Calculated properties

r2SCAN+rVV10 gives the (010) surface of RbGdCdSe3 (Cmcm) a surface energy γ of 0.32 J/m².
r2SCAN+rVV10 predicts that the (110) tetragonal CaZn$_{2}$Al$_{2}$ surface (I4/mmm, #139) has a surface energy γ of 1.29 J/m².
r2SCAN gives a H$_\text{i}$ center in rhombohedral TaV$_{2}$C$_{2}$ (R$\bar{3}$m, #166) a change in total cell magnetisation on addition of one hydrogen atom of 0.00 μB.
r2SCAN gives the ($\bar{2}$12) triclinic Sc$_{3}$Zr$_{4}$N$_{8}$ surface (P$\bar{1}$, #2) (remark: on (−212), next to N and Zr) a r2SCAN activation energy for H$_{2}$ dissociation from the gas phase of 0.288 eV, a r2SCAN E$_{act}$ for H$_{2}$_ads dissociation of 0.42 eV, an energy of the H$_{2}$ dissociation transition state with the r2SCAN functional of 0.29 eV and a dissociative chemisorption energy of H$_{2}$ with fragments on neighbouring sites at the r²SCAN level of -0.25 eV.
HSE06 with spin-orbit coupling gives monoclinic BiScO$_{4}$ (P2/c, #13) a minimum direct gap minus fundamental gap from HSE06 with spin-orbit coupling of 0.03 eV and a HSE06 band gap reduction due to spin-orbit coupling of -0.04 eV.
LDA predicts that the (10$\bar{1}$1) hexagonal ScWSi surface (P$\bar{6}$2m, #189) has a surface energy γ of 2.31 J/m².
r2SCAN gives Ba3ScIr2O9 (P63/mmc) a mass density of 7.93 g/cm³, an energy relative to the most stable decomposition products of -2 meV per atom, a cohesion energy of 5.71 eV/atom and an electronic DOS g(E$_{F}$) of 0.33 per eV per atom.
r2SCAN+rVV10 predicts that cubic PtSbSe (P2$_{1}$3, #198) has a γ (most stable face and termination) of 0.62 J/m² and a Φ (lowest-energy face, lowest-energy termination) of 4.91 eV.
r2SCAN+rVV10 predicts that the (22$\bar{1}$) monoclinic BaAs$_{3}$ surface (C2/m, #12) has a work function Φ of 2.36 eV.
r2SCAN gives orthorhombic FeIr$_{3}$O$_{8}$ (Immm, #71) a volume of 10.6 Å^3/atom.
r2SCAN predicts that rock-salt CsF (Fm-3m) has a volume of 27.1 Å^3/atom. As measured, it has a volume of 27.11 Å³/atom (diffraction).
HSE06+TS (on r2SCAN+rVV10's structures) gives monoclinic FeNbTe$_{3}$ (P2$_{1}$/m, #11) (scheme: MBD-FI, parts: layers) a HSE06 exfoliation energy E$_{exf}$ with TS dispersion correction of 29.8 meV/Å².
r2SCAN+rVV10 predicts that rhombohedral BiSb$_{2}$Te$_{4}$ (R$\bar{3}$m, #166) has an elongation of the equilibrium morphology of 1, a particle flatness (Wulff model) of 1.69, a Wulff area fraction of the main facet family of 33 %, a ⟨γ⟩_Wulff of 0.281 J/m², a formation energy of a 5 nm nanoparticle of -0.020 eV/atom and a sphericity (Wulff construction) of 0.90.
r2SCAN predicts that tetragonal Cr$_{2}$Mn$_{3}$Ga (P4/mmm, #123) has a lowest formation energy of an A$_{B}$ + B$_{A}$ antisite defect pair of -0.35 eV.
r2SCAN+rVV10, without spin-orbit coupling, averaged at 300 K, over all directions predicts that Li4Sr3Si2N6 (C2/m) has an avg. m$_{h}$* of 0.91 m_0.
the RPA on formation and cohesion (on r2SCAN's orbitals) gives ThTe (Pm-3m) a RPA-calculated E$_{form}$ of -1.30 eV/atom.